Simulation summary

HgTl2PbBr4 (space group C2/m), -0.75% biaxial strain in the (010) plane by PBEsol (remark: without LO-TO splitting) → ω_max(Γ) 129 cm⁻¹
Ca2InGaN2 (space group P4mm) by r²SCAN (remark: without LO-TO splitting) → ω_max(Γ) 709 cm⁻¹
B2AsN (space group P-4m2), at 8 GPa by r²SCAN (remark: without LO-TO splitting) → ω_max(Γ) 887 cm⁻¹
NaSrInF6 (space group P312), at 7.5 GPa by PBEsol (remark: without LO-TO splitting) → ω_max(Γ) 530 cm⁻¹
HgZn2S3 (space group Imm2) by PBEsol (remark: without LO-TO splitting) → ω_max(Γ) 329 cm⁻¹
RbLiH2I4 (space group I222) by optB88-vdW (remark: without LO-TO splitting) → ω_max(Γ) 728 cm⁻¹
Lu2TeS (space group R3m) by PBEsol (remark: without LO-TO splitting) → ω_max(Γ) 314 cm⁻¹
AlAsO4 (space group P2_1) by MACE-MPA-0 (machine-learned potential) (remark: without LO-TO splitting) → ω_max(Γ) 1051 cm⁻¹
Si2N2O (space group Cmc2_1), -1% uniaxial strain along [001] by r²SCAN (remark: without LO-TO splitting) → ω_max(Γ) 1086 cm⁻¹
Y2PdAg (space group P4/mmm), +2% biaxial strain in the (110) plane, other dimensions held by PET-OMat-S (machine-learned potential) (remark: without LO-TO splitting) → ω_max(Γ) 144 cm⁻¹
Pb5SSe3Te (space group I4mm), -2.25% uniaxial strain along [001], other dimensions held by PET-OMat-S (machine-learned potential) (remark: without LO-TO splitting) → ω_max(Γ) 190 cm⁻¹
h-BN, +3% shear strain between [1-100] and [0001] by r²SCAN+rVV10 (remark: doubtful: the differences between the cells may be largely numerical noise or rounding; without LO-TO splitting) → ω_max(Γ) 1371 cm⁻¹ [measured: unstrained BN (hexagonal, AA' stacking, P63/mmc): highest zone-centre phonon 1367 cm⁻¹ (infrared spectroscopy)]